First-principles data

With PET-OMat-S (machine-learned potential), we obtain for Bi2O2S (bismuth oxysulphide) (P-3m1) (-1% biaxial strain in the (0001) plane) (remark: without LO-TO splitting) an ω_max(Γ) of 375 cm^-1. With PET-OMAD-S (machine-learned potential), we obtain for Y3GaAlSb5 (R3m) (remark: without LO-TO splitting) an ω_max(Γ) of 297 cm^-1. With HSE06, we obtain for Mg4ZnCd3Hg4 (P-43m) (remark: without LO-TO splitting) an ω_max(Γ) of 203 cm^-1. Calculations on CdHgSTe (R3m) (-2.4% biaxial strain in the (10-10) plane) with MACE-MPA-0 (machine-learned potential) (remark: without LO-TO splitting) yield an ω_max(Γ) of 264 cm^-1. Calculations on Y6Co4NiPd (I4/mmm) (-2.4% uniaxial strain along [100]) with r²SCAN (remark: without LO-TO splitting) yield an ω_max(Γ) of 200 cm^-1. Calculations on In4GaP2Sb3 (R3m) (+2% biaxial strain in the (0001) plane, other dimensions held) with SevenNet-l3i5+D3(BJ) (machine-learned potential) (remark: without LO-TO splitting) yield an ω_max(Γ) of 342 cm^-1. With PET-OMAD-S (machine-learned potential), we obtain for TiSiC2 (R3m) (remark: without LO-TO splitting) an ω_max(Γ) of 745 cm^-1. In experiments on unstrained LiIO3 (P63), the highest zone-centre phonon is 848 cm⁻¹ (single crystal, E1 polar mode, Raman). Calculations on hexagonal lithium iodate (-0.8% biaxial strain in the (0001) plane) with PET-OMAD-S+D3(BJ) (machine-learned potential) (remark: without LO-TO splitting) yield an ω_max(Γ) of 730 cm^-1. With r²SCAN, we obtain for Rb2CaCl2I2 (I4/mmm) (-1% biaxial strain in the (001) plane) (remark: without LO-TO splitting) an ω_max(Γ) of 297 cm^-1. Calculations on AuCu (Pm-3m) with LDA (remark: without LO-TO splitting) yield an ω_max(Γ) of 194 cm^-1. Calculations on FeNi2HgN (P4/mmm) with r²SCAN (remark: without LO-TO splitting) yield an ω_max(Γ) of 637 cm^-1. Calculations on PbSi3CGe3 (Pmm2) (+3.6% biaxial strain in the (100) plane) with PET-MAD-S 1.6 (machine-learned potential) (remark: without LO-TO splitting) yield an ω_max(Γ) of 687 cm^-1. Calculations on BeHg3S4 (I-42m) with r²SCAN+D3(BJ)-ATM (remark: without LO-TO splitting) yield an ω_max(Γ) of 501 cm^-1. With PET-MAD-S 1.6 (machine-learned potential), we obtain for LuScZnIn (I4/mmm) (+3% biaxial strain in the (110) plane) (remark: without LO-TO splitting) an ω_max(Γ) of 189 cm^-1. Measurements on unstrained ZnS (F-43m) find a highest zone-centre phonon of 277 cm⁻¹ (Raman scattering at room temperature). Calculations on 4H-ZnS (P63mc) (+1% uniaxial strain along [11-20]) with r²SCAN (remark: without LO-TO splitting) yield an ω_max(Γ) of 339 cm^-1. With HSE06, we obtain for AlB3P2Sb2 (Cmm2) (at 12 GPa) (remark: without LO-TO splitting) an ω_max(Γ) of 708 cm^-1. Calculations on TaAu2 (P63/mmc) with PET-OMat-S (machine-learned potential) (remark: without LO-TO splitting) yield an ω_max(Γ) of 157 cm^-1. Calculations on Ti2AgAl3 (Cmmm) (-0.75% biaxial strain in the (010) plane) with EAM (force field) (remark: doubtful: it relaxed to a cell whose proportions differ from the given one's by over 8%; without LO-TO splitting) yield an ω_max(Γ) of 280 cm^-1. Experiment gives unstrained In2O3 (cubic bixbyite, Ia-3) a highest zone-centre phonon of 636.2 cm⁻¹ (single crystal, 10 K, Raman spectroscopy). With PBE0-1/3, we obtain for In2O3 (indium sesquioxide) (Pbcn) (-3% biaxial strain in the (010) plane) (remark: without LO-TO splitting) an ω_max(Γ) of 677 cm^-1. Calculations on Mo2AlC (R-3m) with PET-OMat-S (machine-learned potential) (remark: without LO-TO splitting) yield an ω_max(Γ) of 610 cm^-1. With PBEsol, we obtain for Cd3S2Se (Cmc21) (remark: without LO-TO splitting) an ω_max(Γ) of 287 cm^-1. Calculations on PdAuIn4 (P4/mmm) with PBEsol (remark: without LO-TO splitting) yield an ω_max(Γ) of 166 cm^-1. With HISS, we obtain for TaZrCrMo3 (R3m) (remark: without LO-TO splitting) an ω_max(Γ) of 359 cm^-1. With r²SCAN, we obtain for Ti2SiC (P4/mmm) (+0.5% uniaxial strain along [100]) (remark: without LO-TO splitting) an ω_max(Γ) of 540 cm^-1.